First-principles data

[HSE06+D3(BJ)] SnS2, 2D slab, bilayer, 0° twist, S over deeper-lying S: ionisation energy = 7.31 eV
[DFT-PBE] Ge: Hill shear modulus = 44.64 GPa, Hill-averaged Young's modulus = 107.6 GPa, second-order elastic constant C11 = 104.8 GPa, second-order elastic constant C12 = 38.99 GPa, second-order elastic constant C44 = 54.75 GPa; vs measured: shear modulus = 55 GPa (polycrystal, 298 K), Young's modulus = 137.1 GPa (diamond, single crystal, in the (111) plane), C11 = 128.35 GPa (single crystal, 298 K), C12 = 48.3 GPa (diamond, 300 K), C44 = 67.1 GPa (at room temperature, by ultrasonic waves, on a single crystal)
[HSE06@PBE] ordered ZnS0.5Te0.25Se0.25 (space group P-4m2, #115), m/n superlattice, m = 1, n = 1: calculated bandgap energy = 1.84 eV
[HSEsol] In2S3, 2D slab, double layer, interlayer rotation 180°, S at the In top site (remark: doubtful): ionisation energy = 7.41 eV
[revPBE+D3(BJ)] Bi2SeTe2, 2D slab, bilayer, 0° twist, Te atop Se (remark: doubtful): E_vac − E_CBM = 4.89 eV
[DFT-PBEsol] Ni3Pt3Mn2 (space group Pmmm, #47): a-axis length = 3.658 angstrom, cell length b = 3.736 angstrom, c-axis lattice parameter = 7.441 angstrom, D_calc = 14.23 g/cm³, average nearest-neighbor distance = 2.573 angstrom, mean interatomic distance between manganese and its 12 nearest neighbouring atoms = 2.620 angstrom
[DFT-r2SCAN] InBr (space group Cmcm, #63): average volume per atom = 32.5 Å³ per atom; vs measured: volume = 32.67 Å³/atom (diffraction)
[SCAN] GaTi2C MAX phase: density of states within about 0.4 eV of the Fermi energy = 0.340 states/eV per atom
[DFT-r2SCAN] SnHfGeSiO8 (space group Cmmm, #65), m/n superlattice, m = 2, n = 2: average volume per atom = 10.4 Å³ per atom
[rev-vdW-DF2] ZrSSe (space group P3m1): bulk modulus B = 37 GPa
[PET-OMAD-S (machine-learned potential)] ordered PdSi0.5Ge0.5 (space group P2_1/c, #14), m/n superlattice, m = 2, n = 2: average volume per atom = 15.2 Å³ per atom
[DFT-PBEsol] CsCl-type CsBr (space group Pm-3m, #221): ΔHf = -1.91 eV atom⁻¹; vs measured: formation enthalpy = -2.05 eV/atom (298 K)
[rev-vdW-DF2] GeSe, 2D slab, bilayer, 180° twist, Ge above a hollow site: a-axis length = 3.658 angstrom, average nearest-neighbor distance = 2.554 angstrom, geometric thickness (center to center of the outermost atoms) = 5.967 angstrom, centre-to-centre interlayer spacing = 4.532 angstrom
[DFT (LDA)] TiSi2C3 (space group P63mc): hole eff. mass (directional harmonic avg.) = 0.744 m0
[DFT-r2SCAN] zinc-blende GaSb (space group F-43m): bulk modulus B = 52 GPa; vs measured: bulk modulus = 57 GPa (zincblende)
[PBE+D3(BJ)] NbSSe, 2D slab, bilayer, 180° twist, Se above a hollow site: calculated bandgap energy = 0.00 eV
[PET-MAD-S 1.6 (machine-learned potential)] In3Mg3SiGe (space group P1, #1), m/n superlattice, m = 2, n = 2: ΔHf = 0.04 eV atom⁻¹
[PBE+D3(BJ)] TaS2, 2D slab: a-axis length = 3.344 angstrom, average nearest-neighbor distance = 2.471 angstrom, geometric thickness (center to center of the outermost atoms) = 3.083 angstrom
[SevenNet-l3i5 (machine-learned potential)] ordered HfSi0.5Ge0.5O4 (space group I-4, #82): average volume per atom = 10.2 Å³ per atom
[HSE06@PBE] ordered MgTe0.5Se0.5 (space group P4/mmm, #123), m/n superlattice, m = 3, n = 3: calculated bandgap energy = 1.41 eV
[HSE06@PBE] KNaTaNbO6 (space group R3), 2 + 2 superlattice: calculated bandgap energy = 4.09 eV
[PBE+D4] Bi2Se3, 2D slab: E_vac − E_CBM = 5.00 eV
[PET-MAD-S 1.6 (machine-learned potential)] ordered CsNaTe0.5S0.5 (space group P4mm, #99), m/n superlattice, m = 1, n = 1: Hill shear modulus = 10.16 GPa, Hill-averaged Young's modulus = 25.75 GPa, Γ-point frequency of the computational cell's topmost phonon branch = 204.5 cm-1, Poisson's ratio (Voigt–Reuss–Hill average) = 0.267, speed of sound (longitudinal, polycrystalline) = 2.921 km/s, vt (polycrystal) = 1.646 km/s
[TPSS] Co2NiIrAl4 (space group P4/mmm), 2 + 2 superlattice: density of states within about 0.4 eV of the Fermi energy = 0.471 states/eV per atom